Computed values

r2SCAN meta-GGA run on AlTi2V2N3 in P63/mmc, (10-13) surface finished: surface energy per unit area = 2.17 J m-2
r2SCAN meta-GGA run on tetragonal ordered Mg0.25Cd0.5Zn0.25Te in I-42m finished: ΔHf = -0.69 eV/atom
r2SCAN meta-GGA run on monoclinic La2O9SiTi2 in C2/m finished: calculated Eg = 3.10 eV
r2SCAN meta-GGA run on rhombohedral Cl12Sc7 in R3 finished: highest magnetic moment on any atom = 0.52 Bohr magnetons, magnetization = 0.00 T
Boltzmann equation in r2SCAN run on orthorhombic Gd7Pt2Te2 in Imm2 (remark: without scattering by electrons or spins; metallic, and in good metals electrons carry most of the heat; the lattice part leaves out scattering by electrons, so may be too high) finished: ratio of κL in the most conductive direction to that in the least conductive at 300 K (Boltzmann transport, r²SCAN) = 1.64, lattice thermal conductivity along the least conductive direction at 300 K (BTE, r2SCAN) = 0.63 W/mK, Tr(κL)/3 (r2SCAN, T = 300 K) = 0.789 W/mK
r2SCAN meta-GGA run on rhombohedral dititanium carbide in R-3m finished: modulus of rigidity = 68 GPa, E = 176 GPa
HSE06 hybrid DFT run on orthorhombic Be4LiP3 in Cmcm finished: calculated Eg = 1.40 eV
r2SCAN+rVV10 run on tetragonal ordered AgGa0.5Al0.5Te2 (101) surface in I-4 finished: surface energy per unit area = 0.43 J m-2
Boltzmann equation in r2SCAN+U, with Sn's mass set to 47.9 run on ilmenite-type manganese metastannate, temperature: 300, mass of: Sn, mass: 47.9 (remark: without scattering by spins) finished: r2SCAN+U phonon thermal conductivity in the b direction at 300 K from the Boltzmann transport equation with one element's atomic mass changed = 9.87 W/mK, c-axis lattice thermal conductivity at 300 K from the Boltzmann transport equation in r2SCAN+U with the atomic mass of one element modified = 7.30 W/mK
r2SCAN+rVV10 run on K2TlGdI6 in R3 (remark: the magnetic order is undecided) finished: total magnetic moment per atom = 0.70 μ_B/atom
r2SCAN meta-GGA run on orthorhombic Al2InN3 in Cmc2_1, gap: HSE06, wavelength: 589, thickness: 500 finished: calculated EP at the smallest direct gap = 3.01 eV
r2SCAN meta-GGA run on cubic NbOZr3 in Pm-3m (remark: the crystal is unstable) finished: −ΔE_rxn with H2O(s) = 6.25 eV per molecule
r2SCAN meta-GGA run on monoclinic BiO4Y in P2/c finished: ΔHf = -2.21 eV/atom
r2SCAN meta-GGA run on tetragonal BiGaSn in I4mm finished: average volume per atom = 27.0 A^3/atom
r2SCAN meta-GGA run on tetragonal Ta3Te2 (001) surface in I4/mmm finished: surface energy per unit area = 0.07 J m-2
HSE06 hybrid DFT run on orthorhombic BaMgO5Y2 in Immm finished: total magnetic moment per atom = 0.00 μ_B/atom
r2SCAN meta-GGA run on hexagonal CdMoN2 in P6_3/mmc finished: ΔHf = -0.17 eV/atom
r2SCAN, harmonic run on orthorhombic Ge3NiY in Cmmm finished: ω_max (r2SCAN) = 310 cm^-1, lowest wavenumber of the cell-doubling phonons calculated with r2SCAN (negative if imaginary) = 34 cm^-1, r2SCAN first phonon gap ω_top/ω_bottom (no gap = 1) = 1, harmonic ρc_v(298 K) from r2SCAN = 2.176 MJ/(m³·K)
r2SCAN meta-GGA run on orthorhombic N3ScZr2 (105) surface in Immm finished: workfunction = 2.01 eV
r2SCAN meta-GGA run on MgAg3Ga in P21/c finished: B0 = 83 GPa
HSE06 hybrid DFT run on triclinic CrO6Zn3 in P-1 finished: calculated smallest direct gap = 2.48 eV
r2SCAN meta-GGA run on cubic MgO4Sc2 in Fd-3m finished: lattice thermal conductivity along the most conductive direction at 300 K (BTE, r2SCAN) = 23.13 W/mK
r2SCAN meta-GGA run on SrPd3O6 in Cmmm finished: B0 = 178 GPa
HSE06 hybrid DFT run on In2S3 in Imm2 finished: calculated Eg = 1.88 eV [lab value: In2S3 (I41/amd): band gap 2.12 eV (powder, optical characterisation)]
strained cells' stresses (r2SCAN) run on thortveitite-type indium germanate in C2/m finished: longitudinal (P-wave) modulus fed into AMSET = 222 GPa
r2SCAN meta-GGA run on monoclinic Hf3N5Sc3 in C2/m finished: density = 8.90 g/cm3, energy relative to the most stable decomposition products = 67 meV/atom, cohesion energy = 6.93 eV/atom, DOS at the Fermi level = 0.29 per eV per atom
Boltzmann equation in the hybrid HSE06 run on HfO2 in P42/nmc, temperature: 300 finished: direction-averaged lattice thermal conductivity κ_lat at 300 K from the HSE06 phonon BTE = 4.13 W/mK, lattice thermal conductivity along the least conductive direction at 300 K (BTE, HSE06) = 3.76 W/mK, ratio of maximum to minimum directional lattice thermal conductivity at 300 K from the Boltzmann transport equation with HSE06 = 1.15, mean relative phonon linewidth at 300 K (BTE, HSE06) = 7.01 %, proportion of lattice thermal conductivity due to interband phonon tunnelling at 300 K (Boltzmann transport, HSE06) = 10.91 % [lab value: HfO2 (phase not stated): thermal conductivity 1.73 W/(m K) (ceramic, density 9.0 g/cm3)]
r2SCAN+rVV10 run on trigonal AsCdInS in P3m1 finished: αV/3 at 300 K (r2SCAN, full QHA) = 5.3 10⁻⁶/K, fraction of the positive contribution to thermal expansion canceled by modes with negative Grüneisen parameters at 300 K (r2SCAN) = 32 %, r²SCAN coefficient of thermal expansion along the direction of lowest expansion at 300 K = 4.4 10⁻⁶/K, maximum directional CTE α_max (r2SCAN, 300 K) = 5.6 10⁻⁶/K, lowest axial thermal expansion coefficient α_min at 300 K from r²SCAN with a dispersion correction = 4.4 10⁻⁶/K
r2SCAN meta-GGA run on tetragonal Lu2N2Pt in I4/mmm finished: modulus of rigidity = 105 GPa, E = 264 GPa
r2SCAN meta-GGA run on orthorhombic CaYZn4 in Immm finished: ΔHf = -0.37 eV/atom
r2SCAN meta-GGA run on hexagonal barium aluminate in P6_322 finished: ΔHf = -3.32 eV/atom [lab value: BaAl2O4 (P63): formation enthalpy -2324 kJ/mol (298 K, Kubaschewski's thermochemical tables)]
HSE06 hybrid DFT run on rhombohedral AsGaSZn in R3m finished: calculated smallest direct gap = 1.92 eV